rhombohedral Bi2Te3 (space group R-3m)
functional: PBEsol
lattice parameter along the a axis: 4.377 angstrom
lattice constant c: 30.418 angstrom
lab value: a = 4.383, c = 30.487 Å (tellurobismuthite, hexagonal axes)

bcc Ba
functional: r²SCAN+D4
elastic constant C$_{33}$: 12.9 GPa
elastic constant C$_{44}$: 9.2 GPa
elastic constant C$_{66}$: 9.2 GPa
lab value: C44 9.5 GPa (single crystal)

orthorhombic HfSrO$_{3}$ (space group Pnma, No. 62)
functional: HSEsol
computed minimum direct band gap: 5.81 eV
lab value: HfSrO3 (Pnma): band gap 6.1 eV (film, spectroscopic ellipsometry)

cubic TiSrO$_{3}$
functional: AM05
isotropic modulus of rigidity: 116 GPa
isotropic Young's modulus: 287 GPa
polycrystalline Poisson's ratio ν: 0.236
elastic constant C$_{11}$: 340 GPa
elastic constant C$_{12}$: 102 GPa
elastic constant C$_{13}$: 102 GPa
lab value: shear modulus 117 GPa (perovskite, isotropic aggregate), Young's modulus 267 GPa, Poisson's ratio 0.226 (perovskite, 298 K, Hill average of single-crystal elastic constants, ultrasonic pulse), C11 322 GPa (cubic perovskite, resonant ultrasound spectroscopy), C12 102.5 GPa (cubic perovskite, single crystal, 295 K)

monoclinic EuK$_{2}$GeSe$_{5}$ (space group P2$_{1}$/c, No. 14)
functional: r2SCAN
formation energy per atom: -1.20 eV atom⁻¹

cubic GaSb
functional: HSE06+D3
formation energy per atom: -0.19 eV atom⁻¹
lab value: formation enthalpy -41.9 kJ/mol

cubic BaSnO3 (space group Pm-3m)
functional: HSE06+D3
formation energy per atom: -2.43 eV atom⁻¹

Si-I
functional: r²SCANh
volume: 20.1 Å3/atom
lab value: volume 20.02 Å³/atom (298 K, diffraction)